BeZn5SSe5 (Pm), at 1.5 GPa / r2SCAN / a-axis lattice constant 6.731 Å / lattice parameter b 3.889 Å / c lattice constant 9.540 Å / crystallographic density D_x 5.072 g/cc / average nearest-neighbor distance 2.332 Å / minimum first-shell distance around Be 2.151 Å
AlIrTiZn (No. 216) / r2SCAN / a-axis lattice constant 6.120 Å / crystallographic density D_x 9.635 g/cc / average nearest-neighbor distance 2.650 Å
ordered Sn₀.₅Ge₀.₅Se₀.₅Te₀.₅ (No. 160) / r2SCAN / a-axis lattice constant 4.205 Å / c lattice constant 22.13 Å / crystallographic density D_x 5.850 g/cc / average nearest-neighbor distance 2.825 Å / minimum first-shell distance around Sn 2.820 Å / first-shell Sn bond distance (max.) 2.820 Å
monoclinic P₂W, under uniaxial strain of -3% in the [100] direction / r2SCAN / a-axis lattice constant 8.228 Å / lattice parameter b 3.200 Å / c lattice constant 7.494 Å / crystallographic density D_x 9.417 g/cc / average nearest-neighbor distance 2.364 Å / minimum first-shell distance around P 2.157 Å; vs experiment: P2W (alpha, monoclinic OsGe2-type, C2/m): a = 8.49, b = 3.162, c = 7.456 Å (single crystal, single-crystal X-ray diffraction, on the paper's own axes); unstrained P2W (α, C2/m): density 9.3 g/cm³
LiS₂Y (No. 164) / HSE06 / a-axis lattice constant 3.840 Å / c lattice constant 6.450 Å / crystallographic density D_x 3.225 g/cc / average nearest-neighbor distance 2.735 Å
ordered Sc₀.₂Al₀.₈N (No. 119) / r2SCAN / a-axis lattice constant 3.154 Å / c lattice constant 22.45 Å / crystallographic density D_x 3.314 g/cc / average nearest-neighbor distance 1.921 Å / minimum first-shell distance around Sc 2.069 Å / first-shell Sc bond distance (max.) 2.069 Å
ordered In₀.₇₅Al₀.₂₅As₀.₅Sb₀.₅ (No. 25), under uniaxial strain of +1% in the [010] direction / r2SCAN / a-axis lattice constant 4.395 Å / lattice parameter b 4.462 Å / c lattice constant 12.37 Å / crystallographic density D_x 5.235 g/cc / average nearest-neighbor distance 2.669 Å / minimum first-shell distance around Sb 2.677 Å
ordered In₀.₅Al₀.₅S₀.₅Te₀.₅ (No. 6), -1% isotropic strain within the (001) plane / PBEsol / a-axis lattice constant 4.642 Å / lattice parameter b 3.999 Å / c lattice constant 10.83 Å / crystallographic density D_x 4.980 g/cc / average nearest-neighbor distance 2.547 Å / minimum first-shell distance around Al 2.306 Å
zinc-blende SeZn (No. 216) / r2SCAN / a-axis lattice constant 5.665 Å / crystallographic density D_x 5.273 g/cc / average nearest-neighbor distance 2.453 Å / minimum first-shell distance around Se 2.453 Å / first-shell Se bond distance (max.) 2.453 Å; vs experiment: a = 5.67 Å (cubic), density 5.265 g/cm³ (CVD)
MgBi2O6 (P42/mnm), +3% uniaxial strain along [001] / r2SCAN / a-axis lattice constant 4.795 Å / c lattice constant 10.05 Å / crystallographic density D_x 7.734 g/cc / average nearest-neighbor distance 2.081 Å / minimum first-shell distance around Mg 2.058 Å / first-shell Mg bond distance (max.) 2.121 Å; vs experiment: unstrained MgBi2O6 (trirutile, P42/mnm): a = 4.826, c = 9.719 Å (X-ray diffraction)
Ba₂Bi₃ (No. 71), +1% isotropic strain within the (001) plane / r2SCAN / a-axis lattice constant 4.857 Å / lattice parameter b 8.061 Å / c lattice constant 10.21 Å / crystallographic density D_x 7.492 g/cc / average nearest-neighbor distance 3.473 Å / minimum first-shell distance around Ba 3.691 Å; vs experiment: Ba2Bi3 (Immm): a = 4.819, b = 7.989, c = 9.982 Å (293 K, diffraction, on the paper's own axes)
AlAsGa₆Sb₆ (No. 44), under uniaxial strain of -0.5% in the [100] direction / HSE06 / a-axis lattice constant 4.274 Å / lattice parameter b 30.09 Å / c lattice constant 6.084 Å / crystallographic density D_x 5.308 g/cc / average nearest-neighbor distance 2.600 Å / minimum first-shell distance around Al 2.531 Å
HfMg₃N₆Ti₂ (No. 12) / r2SCAN / a-axis lattice constant 5.317 Å / lattice parameter b 9.214 Å / c lattice constant 5.332 Å / crystallographic density D_x 5.811 g/cc / average nearest-neighbor distance 2.125 Å / angle β between the conventional lattice vectors a and c 109.4 °
O₄SiTi (No. 65), under 15 GPa / r2SCAN / a-axis lattice constant 6.108 Å / lattice parameter b 6.165 Å / c lattice constant 2.756 Å / crystallographic density D_x 4.479 g/cc / average nearest-neighbor distance 1.789 Å / minimum first-shell distance around Si 1.757 Å
hcp Ti, under uniaxial strain of -2% in the [0001] direction / PBEsol / a-axis lattice constant 2.920 Å / c lattice constant 4.494 Å / crystallographic density D_x 4.789 g/cc / average nearest-neighbor distance 2.809 Å / minimum first-shell distance around Ti 2.809 Å / first-shell Ti bond distance (max.) 2.920 Å; vs experiment: unstrained Ti (α (hcp), P63/mmc): density 4.54 g/cm³ (293 K); unstrained Ti (α, hcp, P63/mmc): a = 2.95, c = 4.683 Å
Bi2Sb2SeSTe4 (P2/m) / r2SCAN+D3(BJ) / a-axis lattice constant 7.328 Å / lattice parameter b 4.228 Å / c lattice constant 10.43 Å / crystallographic density D_x 6.786 g/cc / average nearest-neighbor distance 2.974 Å / angle β between the conventional lattice vectors a and c 103.6 °
zinc-blende Si₀.₅Ge₀.₅, +2.4% isotropic strain within the (111) plane / r2SCAN / a-axis lattice constant 5.618 Å / crystallographic density D_x 3.775 g/cc / average nearest-neighbor distance 2.405 Å / minimum first-shell distance around Ge 2.405 Å / first-shell Ge bond distance (max.) 2.442 Å / out-of-plane strain normal to (111) -0.789 %
NiAs-type MgTe (P63/mmc), +1% biaxial strain in the (0001) plane / r2SCAN / a-axis lattice constant 4.250 Å / c lattice constant 6.829 Å / crystallographic density D_x 4.721 g/cc / average nearest-neighbor distance 2.989 Å / minimum first-shell distance around Mg 2.989 Å / first-shell Mg bond distance (max.) 2.989 Å; vs experiment: unstrained MgTe (wurtzite, P63mc): density 3.85 g/cm³
TaW₅ (No. 65) / r2SCAN / a-axis lattice constant 4.504 Å / lattice parameter b 9.573 Å / c lattice constant 4.504 Å / crystallographic density D_x 18.81 g/cc / average nearest-neighbor distance 2.749 Å / minimum first-shell distance around W 2.737 Å
Mo₂Te₈TiW (No. 25), under 0.5 GPa / r2SCAN+rVV10 / a-axis lattice constant 3.567 Å / lattice parameter b 13.89 Å / c lattice constant 6.212 Å / crystallographic density D_x 7.795 g/cc / average nearest-neighbor distance 2.725 Å / minimum first-shell distance around W 2.725 Å
F₂NbS₂ (No. 2), under 4 GPa / r2SCAN+D3(BJ) / a-axis lattice constant 5.188 Å / lattice parameter b 5.798 Å / c lattice constant 6.397 Å / crystallographic density D_x 4.263 g/cc / average nearest-neighbor distance 2.065 Å / minimum first-shell distance around Nb 2.099 Å
Cu₄HfZn (No. 216) / r2SCAN / a-axis lattice constant 6.846 Å / crystallographic density D_x 10.31 g/cc / average nearest-neighbor distance 2.555 Å
Br₂I₄NaRb₂Rh (No. 12), under 4 GPa / r2SCAN / a-axis lattice constant 12.69 Å / lattice parameter b 7.458 Å / c lattice constant 6.660 Å / crystallographic density D_x 5.203 g/cc / average nearest-neighbor distance 2.736 Å / minimum first-shell distance around Rb 3.244 Å
CaMn2O8 (P-3m1) / r2SCAN+D3(BJ) / a-axis lattice constant 6.021 Å / crystallographic density D_x 2.945 g/cc / average nearest-neighbor distance 1.655 Å
half-Heusler PdSbY (No. 216) / r2SCAN / a-axis lattice constant 6.577 Å / crystallographic density D_x 7.402 g/cc / average nearest-neighbor distance 2.848 Å; vs experiment: a = 6.497 Å (MgAgAs type (half-Heusler))
Al₃PtRu₂ (No. 65), under 1.5 GPa / r2SCAN / a-axis lattice constant 4.179 Å / lattice parameter b 12.57 Å / c lattice constant 3.056 Å / crystallographic density D_x 9.889 g/cc / average nearest-neighbor distance 2.563 Å / minimum first-shell distance around Al 2.552 Å
ordered MoS₀.₇₅Se₀.₂₅Te (No. 156), +1.6% isotropic strain within the (0001) plane / r2SCAN+rVV10 / a-axis lattice constant 3.415 Å / c lattice constant 26.59 Å / crystallographic density D_x 6.611 g/cc / average nearest-neighbor distance 2.590 Å / minimum first-shell distance around S 2.460 Å / first-shell S bond distance (max.) 2.467 Å
ordered ZnS₀.₅Se₀.₂₅Te₀.₂₅ (No. 6), under uniaxial strain of +1.6% in the [100] direction / r2SCAN / a-axis lattice constant 6.642 Å / lattice parameter b 3.974 Å / c lattice constant 6.866 Å / crystallographic density D_x 4.877 g/cc / average nearest-neighbor distance 2.398 Å / minimum first-shell distance around Te 2.581 Å
ScAl3N4 (Pm), +3% biaxial strain in the (100) plane / r2SCAN / a-axis lattice constant 4.883 Å / lattice parameter b 3.298 Å / c lattice constant 5.780 Å / crystallographic density D_x 3.246 g/cc / average nearest-neighbor distance 1.916 Å / minimum first-shell distance around N 1.862 Å
V5Mo2 (I4/mmm), at 10 GPa / r2SCAN / a-axis lattice constant 2.994 Å / c lattice constant 20.73 Å / crystallographic density D_x 7.980 g/cc / average nearest-neighbor distance 2.576 Å / minimum first-shell distance around Mo 2.591 Å / first-shell Mo bond distance (max.) 2.607 Å
O₆PdSr₂Te (No. 12) / r2SCAN / a-axis lattice constant 10.76 Å / lattice parameter b 5.406 Å / c lattice constant 5.050 Å / crystallographic density D_x 6.067 g/cc / average nearest-neighbor distance 2.046 Å / angle β between the conventional lattice vectors a and c 109.7 °
Gd₃MgO (No. 166) / PBEsol / a-axis lattice constant 6.801 Å / c lattice constant 8.366 Å / crystallographic density D_x 7.612 g/cc / average nearest-neighbor distance 2.606 Å